First-principles data

In experiments on Ga (Cmce), the volume is 19.47 Å³/atom (diffraction). According to GGA-PBEsol, Ga (gallium) [Cmce] has a cell volume per atom of 19.4 Å³/atom. At the HSE06@PBE level, Hf3Si3N8 [Imm2] (at 16 GPa) shows a calculated lowest direct band-gap energy E_dir of 3.498 eV. At the r²SCAN level, AuCu3Sn4 [C2] (+1% biaxial strain in the (001) plane, other dimensions held) shows a mean NN distance of 2.623 Å, a minimum first-shell distance around Au of 2.643 Å and a longest Au–X distance (X = first-shell neighbor) of 2.835 Å. According to GGA-PBEsol, Al2PAs [R3m] has a CBM effective mass of 0.32 m₀. At the GGA-PBE level, the magnesium carbide MgC6 [P6/mmm] shows a formation energy per atom of 0.06 eV/atom. According to SevenNet-0 (machine-learned potential), HfNbRu2Mo4 intermetallic [P4/mmm] has a C44 of 38.17 GPa, a Poisson's ratio (Voigt–Reuss–Hill average) of 0.455, a longitudinal sound velocity v_l (polycrystalline) of 4.867 km s⁻¹, a shear sound speed (polycrystalline) of 1.404 km s⁻¹ and a Debye temperature derived from elastic moduli of 188.1 K. According to GGA-PBEsol, the yttrium tantalum niobium oxide Y2TaNbO8 [C2] (-2.25% (100) biaxial strain) (remark: doubtful) has a reciprocal of the direction-averaged inverse hole effective mass of 2.056 m₀. According to GGA-PBE, Ge3Si3N8 [P-6] (-1.5% (0001) biaxial strain) has a reciprocal of the direction-averaged inverse hole effective mass of 1.315 m₀. At the HSEsol level, In3GaP4 [P-43m] (remark: doubtful: it includes the strain energy of another functional's geometry) shows an energy difference ΔE with respect to the Amm2 ordered configuration of -7.750 meV/atom. Experiment gives unstrained SiC (27R, R3m) a = 3.073, c = 67.86 Å and a density of 3.21 g/cm³. At the GGA-PBE level, 27R-silicon carbide (uniaxial [1-100] strain of +0.75%) shows a unit-cell edge length a of 3.110 Å, a length of lattice vector c of 68.32 Å, a crystal density of 3.155 g/cm3, a mean NN distance of 1.897 Å, a minimum first-shell distance around C of 1.896 Å and a longest C–X distance (X = first-shell neighbor) of 1.905 Å. According to revPBE, TiW2 intermetallic [Cmmm] (+0.75% (001) biaxial strain) has a calculated energy band gap of 0.00 eV. Experimentally, ZrSe2 (P-3m1) has a smallest direct gap of 1.61 eV. At the DFT-LDA level, ZrSe2 (zirconium diselenide) [P4_2/nmc] shows a calculated lowest direct band-gap energy E_dir of 0.439 eV. According to rev-vdW-DF2, SnSi2CGe2 [P3m1] has a cell volume per atom of 18.3 Å³/atom. When AlTaO4 (alumotantite, Pbcn) is measured, the density is 7.47 g/cm³. According to GGA-PBE, AlTaO4 (aluminium tantalate) [I-4m2] has a crystal density of 6.370 g/cm3, a mean NN distance of 1.956 Å, a unit-cell edge length a of 3.845 Å, a length of lattice vector c of 9.591 Å and an average distance from the Al site to its 4 nearest neighbors of 1.954 Å. Experiment gives AgAlO2 (β, cristobalite type) a band gap of 2.95 eV. According to HSE06@PBE, 2H-silver aluminum oxide has a calculated energy band gap of 2.87 eV. In the lab, Ta (Im-3m) shows a = 3.3 Å (bcc, 298 K) and a density of 16.65 g/cm³ (initial density of shock-compression samples). According to GGA-PBEsol, alpha-tantalum metal has a unit-cell edge length a of 3.281 Å, a crystal density of 17.02 g/cm3, a mean NN distance of 2.841 Å and a minimum Ta–neighbor distance d_min of 2.841 Å.